Within PET-OMAD-S (machine-learned potential), monoclinic GaAl7Sb2As6 (Pm) is found to have an average volume per atom of 24.3 Å^3/atom.

rhombohedral Bi3AsTe6 (R3m) was studied in GFN1-xTB (tight binding), where its average volume per atom equals 28.7 Å^3/atom.

orthorhombic MoRu4Al3 (Cmmm) was studied in r²SCAN, where its average volume per atom equals 13.7 Å^3/atom.

Within r2SCAN+rVV10, monoclinic PtGe2O4 (P2_1/c) is found to have an average volume per atom of 11.9 Å^3/atom.

monoclinic Ba3Sr2CaPd3Ag3 (C2) (-1% isotropic strain within the (100) plane) was studied in HSE06, where its average volume per atom equals 31.0 Å^3/atom.

cubic Li4HF3 (Pm-3m) (under uniaxial strain of -1.5% in the [111] direction) was studied in WC, where its average volume per atom equals 8.1 Å^3/atom.

Within r²SCAN, Zr3Pd5 (P4/mmm) is found to have an average volume per atom of 17.6 Å^3/atom.

Within HSE06, orthorhombic Cu2Se3 (Immm) is found to have an average volume per atom of 19.4 Å^3/atom.

Within r²SCAN, tetragonal HfCrIr6 (P4/mmm) is found to have an average volume per atom of 14.6 Å^3/atom.

MoMn3Te4 (P-43m) was studied in PBEsol (remark: doubtful), where its average volume per atom equals 24.9 Å^3/atom.

Within HSE06, triclinic La4InGa3O12 (P-1) is found to have an average volume per atom of 12.4 Å^3/atom.

MnP-type PdSi (Pnma) (+1.5% uniaxial strain along [010]) was studied in PET-OMat-S (machine-learned potential), where its average volume per atom equals 15.1 Å^3/atom. When unstrained PdSi (Pnma) is measured, the volume is 14.51 Å³/atom (diffraction).

Within LDA, orthorhombic PuPb (Cmmm) is found to have an average volume per atom of 25.5 Å^3/atom.

Within SCAN+rVV10, rhombohedral SmCsSe2 (R-3m) is found to have an average volume per atom of 33.8 Å^3/atom.

Within LDA, hexagonal Hf4InC2Sb (P-6m2) is found to have an average volume per atom of 16.6 Å^3/atom.

orthorhombic Ti2Al7 (Fmmm) was studied in EAM (force field), where its average volume per atom equals 17.5 Å^3/atom.

Within r²SCAN, BaMg2AgSi (I4mm) is found to have an average volume per atom of 25.1 Å^3/atom.

Cr4Co2CAs (P-3m1) was studied in HISS, where its average volume per atom equals 10.6 Å^3/atom.

monoclinic FeCoNi2B4 (Pm) (under uniaxial strain of -1.5% in the [100] direction) was studied in MACE-MPA-0 (machine-learned potential), where its average volume per atom equals 7.8 Å^3/atom.

Within PET-OMAD-S (machine-learned potential), tetragonal CaCu6Si2 (P4/mmm) is found to have an average volume per atom of 13.8 Å^3/atom.

Within PBEsol, orthorhombic Lu2Co3NiSi4 (C222) is found to have an average volume per atom of 13.8 Å^3/atom.

Within PBEsol, trigonal LaAlO3 (P3m1) is found to have an average volume per atom of 13.0 Å^3/atom. Experiment gives LaAlO3 (Pm-3m) a volume of 11.11 Å³/atom (diffraction).

tetragonal YTiVIr2 (I-4m2) was studied in r²SCAN, where its average volume per atom equals 18.5 Å^3/atom.

Within r²SCAN, hexagonal LiSr2AgP2 (P-6m2) is found to have an average volume per atom of 22.9 Å^3/atom.